Computed values

rVV10 predicts that monoclinic Li2LaSbTe3S (Pm) has a volume of 29 Å³/atom.

Experimentally, Ba2In2O5 (Ima2) has an optical gap of 2.94 eV (at an unstated temperature, by diffuse reflectance spectroscopy, on a polycrystal). HSE06 predicts that Ba2In2O5 (Ima2) has a theoretical band gap of 2.2 eV.